DFT-r2SCAN predicts that C5 Ti1 V4 (space group R3̄m, no. 166) (6 GPa) has a lattice constant a of 2.937 Å, a lattice constant c of 35.97 Å, a density of 5.780 g/cm³, a mean distance to the nearest neighbour of 2.066 Å, a shortest distance from Ti to its first shell of neighbours of 2.116 Å and a longest distance from Ti to its first shell of neighbours of 2.116 Å.
HISS predicts that Ag7 Ni1 (space group Fm3̄m, no. 225) has a volume of 16.8 Å³ per atom.
DFT-PBEsol predicts that Mn1 O4 Zr1 (space group P2₁/c, no. 14) (6 GPa) has a net magnetic moment of 0.00 μB per atom.
DFT-r2SCAN gives Al2 Ba1 O6 Zr1 (space group R32, no. 155) (3 GPa) a lattice constant a of 5.318 Å, a lattice constant c of 13.05 Å, a density of 5.900 g/cm³, a mean distance to the nearest neighbour of 1.985 Å, a shortest distance from Al to its first shell of neighbours of 1.859 Å and a longest distance from Al to its first shell of neighbours of 2.000 Å.
DFT-PBEsol predicts that hexagonal FeGe (space group P6/mmm, no. 191) (+1.6% uniaxial strain parallel to [112̄0]) has a density of states within about 0.2 eV of the Fermi level of 0.825 states/eV per atom, a spin polarisation near the Fermi level of -57.01 %, a largest spin moment on one atom of 1.435 μB, an energy relative to the unstrained cell of 2.403 meV/atom and a uniaxial stress, positive in tension of 3.255 GPa. Measurements on unstrained FeGe (P6/mmm) find an ordered moment of 1.7 μB (for Fe, roughly).
DFT-HSE06 gives Cu1 Rh2 Te4 (space group Fd3̄m, no. 227) a calculated band gap of 0.00 eV.
AM05 gives Fe1 Mn1 Pt1 Ti1 (space group Pmmm, no. 47) a calculated band gap of 0.00 eV.
DFT-PBEsol gives PtZn (space group Pmmn) a density of 15.11 g/cm³, a mean distance to the nearest neighbour of 2.600 Å, a lattice constant a of 2.816 Å, a lattice constant b of 4.546 Å, a lattice constant c of 4.473 Å and a mean distance from the Zn site to its 12 nearest neighbours of 2.728 Å.
DFT-PBEsol predicts that Co2 Mn2 Ti1 Zr1 (space group Pc, no. 7) has a density of states within about 0.4 eV of the Fermi level of 1.302 states/eV per atom, a spin polarisation near the Fermi level of -2.04 %, a largest spin moment on one atom of 0.748 μB and an energy relative to the P-4m2 order of -6.364 meV/atom.
DFT-r2SCAN gives Bi1 F6 Mn1 (space group R3̄, no. 148) (at the lattice parameters of BiRuF₆) a net magnetic moment of 0.50 μB per atom.
DFT (LDA) gives Cs2KCoF6 (space group Fm-3m) a net magnetic moment of 0.40 μB per atom.
vdW-DF-cx gives Ag1 Cu2 (space group I4/mmm, no. 139) a formation energy of 0.09 eV per atom.
DFT-PBEsol predicts that FeCoAl2 (space group I41/amd) has a volume of 11.4 Å³ per atom.
DFT-r2SCAN gives B2 Ge1 Mg1 O6 (space group R3̄, no. 148) (sheared by +4.5% between the [11̄00] and [0001] axes) a hole mass (harmonic mean over directions) of 1.538 m_e, an energy relative to the unstrained cell of 4.265 meV/atom and a shear stress of 3.480 GPa.
GAM gives As3 Ga2 In4 P3 (space group P3m1, no. 156) a formation energy of -0.14 eV per atom.
DFT-r2SCAN predicts that C1 Hf1 Mg1 Nb1 (space group P2/m, no. 10) has a volume of 17.0 Å³ per atom.